## ordered Mg0.25Zn0.75Se in P-43m, #215
G0W0 with spin-orbit coupling results
computed Eg: 2.9 eV

## potassium niobium oxide (KNbO2) in P2_1/m, #11
r2SCAN+rVV10 results
computed Eg: 0.0 eV

## calcium bismuth scandium sulfide (Ca3Bi2Sc3S4) in P-3m1, #164
r²SCAN results
computed Eg: 0.0 eV

## Sc6WN8 in Fmm2
HSE06 results
computed Eg: 1.6 eV

## cerium hafnium oxide (CeHf7O16) in P-1, #2
HSE06 results
computed Eg: 3.8 eV

## WMg2Sr4TeO12 in P-1, #2
HSE06 results
computed Eg: 4.7 eV

## lithium thallium cadmium telluride (LiTlCd2Te4) in I-42m, #121
r2SCAN+rVV10 results
computed Eg: 1.0 eV

## Cr22VReO72 in Pm
r2SCAN+rVV10 results
computed Eg: 1.0 eV

## germanium oxide in P-3m1, #164
HSE06 results
computed Eg: 5.2 eV
experiment: GeO2 (rutile, P42/mnm): band gap = 4.6 eV

## Ba2VSe4 in P21/m
HSE06 results
computed Eg: 1.7 eV

## niobium monophosphide in P6_3/mmc, #194
r²SCAN results
computed Eg: 0.0 eV
experiment: NbP (non-centrosymmetric tetragonal, I41md): band gap = 0 eV (metallic, no gap)

## CdGa2GeN4 in I-42m
r²SCAN results
computed Eg: 1.6 eV